DFT results

compound; space group; case; theory; calculated band gap [eV]; lab value
LaCuOS; P4/nmm; biaxially strained by +2% in the (001) plane, cell otherwise fixed; HSE; 2.91; unstrained LaCuOS (P4/nmm): band gap 3.1 eV
Ga2AlPAs2; P3m1; biaxially strained by +1% in the (0001) plane, cell otherwise fixed; GGA-PBEsol; 0.60; -
MoSeTe; R3m; -; GW (G0W0@PBEsol); 0.81; -
SnCuO2; -; isolated sheet, uniaxial Δa/a0 = +0.8%, with a the shortest lattice vector; GGA-PBEsol; 0.00; -
Ti2NbN3; P-3m1; -1.5% biaxial strain in the (0001) plane, other dimensions held; GGA-PBEsol; 0.00; -
ordered Ga0.75Al0.25N; P3m1; -; HSE06@PBE; 3.65; Ga0.75Al0.25N (alloy, P63mc): band gap 3.95 eV (film, 106 nm, 300 K, spectroscopic ellipsometry)
R8 Sn; R-3; at 2.5 GPa; RPBE; 0.00; Sn (α) at ambient pressure: band gap 0.0 eV (300 K, direct)
TeP2; P63/mmc; -; HSE03; 0.00; -
K2MgHfO4; C2/m; -2% uniaxial strain along [001]; PBE0@PBE; 6.28; -
Ba2TiSnO6; Amm2; +2% uniaxial strain along [001]; PBE0; 4.44; -
In4AlP3As2; R3m; -2.4% biaxial strain in the (0001) plane, other dimensions held; r2SCAN+rVV10; 0.83; -
Na2HgO2; I4/mmm; applied [100]–[001] shear of +1.2%; GW (G0W0@PBEsol); 3.46; -
Ag2AuI3; P-3m1; -; r2SCAN+D3(BJ)-ATM; 0.00; -
Zr2NbCN2; Pm; -; LAK; 0.00; -
Al3PAs2; I-4m2; +2.4% [001] uniaxial strain; LDA; 1.29; -
CuO; P4_2/mmc; biaxially strained by +0.75% in the (001) plane; r²SCAN; 0.00; -
AgMg2InSe4; Cm; -; WC; 0.20; -
2H-SiC; P63mc; -1% uniaxial strain along [1-100]; HSE06@PBE; 3.12; unstrained SiC (2H, P63mc): band gap 3.3 eV (298 K, indirect, approximate)
In2SeS; R3m; +1.5% uniaxial strain along [0001], other dimensions held; HSE06@PBE; 1.20; -
ScB2N3; P3m1; using the AlB2N3 cell parameters; GGA-PBE; 1.51; -
CaHgCl4; -; sheet; PW91; 2.56; -
K2Si2O5; I4_1/a; biaxially strained by +2% in the (110) plane; PBE0@PBE; 6.89; -
rhombohedral Sb; -; R-3m before relaxation; PBE+D3(BJ); 0.00; Sb (amorphous): band gap 0.1 eV
NaLiNb2O6; R3; -; PBE0; 5.35; -